Simulation summary

PET-OMat-S (machine-learned potential) predicts that tetragonal Sc5PtAg4 in P4/mmm, no. 123 has a volume per atom of 19.9 Å3/atom.
WC gives Cs2MnF2Br4 in I4/mmm a volume per atom of 30.6 Å3/atom.
GGA-PBEsol predicts that tetragonal Sc4Au3Cu in P4/mmm, no. 123 ((001)-plane biaxial strain: -0.75%) has a volume per atom of 18.2 Å3/atom.
SevenNet-l3i5 (machine-learned potential) gives AlAsO4 in C2221 (-2% biaxial strain in the (001) plane) a volume per atom of 15.7 Å3/atom. Experimentally, unstrained AlAsO4 (P3121) has a volume of 13.66 Å³/atom (diffraction).
LDA predicts that TiCoP in F-43m has a volume per atom of 12.8 Å3/atom.
r²SCAN gives tetragonal CaAg2S2 in I41/amd, no. 141 a volume per atom of 21.6 Å3/atom.
PET-MAD-S 1.6+D3(BJ) (machine-learned potential) gives triclinic C14H30Cl2N4O8 in P1, no. 1 (4 GPa) a volume per atom of 7.1 Å3/atom. As measured, C14H30Cl2N4O8 (P1) at ambient pressure has a volume of 8.63 Å³/atom (293 K, diffraction).
N12 predicts that antiperovskite Sr3SnO in Pm-3m has a volume per atom of 26.5 Å3/atom.
MACE-MPA-0 (machine-learned potential) gives orthorhombic TaFe2B in Cmcm, no. 63 a volume per atom of 11.1 Å3/atom.
r²SCAN predicts that monoclinic V8CrMo3 in C2/m, no. 12 ((100)-plane biaxial strain: +1.5%) has a volume per atom of 13.8 Å3/atom.
MACE-MPA-0 (machine-learned potential) gives Ba3V2O8 in C2/m a volume per atom of 16.7 Å3/atom. Experimentally, Ba3V2O8 (R-3m) has a volume of 15.88 Å³/atom (diffraction).
WC predicts that NaBaAgSnS4 in I-4 has a volume per atom of 25.0 Å3/atom.
SevenNet-0+D3(BJ) (machine-learned potential) gives Hf3Br2Cl4 in P3m1 a volume per atom of 22.3 Å3/atom.
r²SCAN gives tetragonal Nb3Si2 in P4/mbm, no. 127 ((100)-plane biaxial strain: +1.6%) a volume per atom of 16.2 Å3/atom.
GGA-PBEsol gives rhombohedral Ba6Ni5O15 in R32, no. 155 ((10-10)-plane biaxial strain: -1%) a volume per atom of 13.4 Å3/atom.
r²SCAN predicts that tetragonal Cd4SSe2Te in P-4m2, no. 115 has a volume per atom of 29.5 Å3/atom.
ADP (force field) gives body-centered cubic Nb (under uniaxial strain of -1% in the [001] direction) a volume per atom of 17.7 Å3/atom. In experiments on unstrained Nb (Im-3m), the volume is 18.56 Å³/atom (diffraction).
HSE gives monoclinic Ga2AlPSe3 in Cm, no. 8 a volume per atom of 23.7 Å3/atom.
r²SCAN predicts that orthorhombic Ba2ZnAl in Imm2, no. 44 ((100)-plane biaxial strain: -1.5%) has a volume per atom of 31.9 Å3/atom.
r²SCAN gives TaWMo2Co12 in P-6m2 (+1% biaxial strain in the (0001) plane) a volume per atom of 11.6 Å3/atom.
GGA-PBEsol gives CrB3 in R-3m a volume per atom of 7.3 Å3/atom.
HSE12s predicts that rhombohedral ScCo2Ga4 in R-3m, no. 166 has a volume per atom of 14.4 Å3/atom.
r²SCAN gives rhombohedral TiBi2AlO6 in R3, no. 146 a volume per atom of 11.9 Å3/atom.
MACE-MPA-0 (machine-learned potential) gives Mn2Co3GaS8 in R-3m (remark: not the ground state) a volume per atom of 16.5 Å3/atom.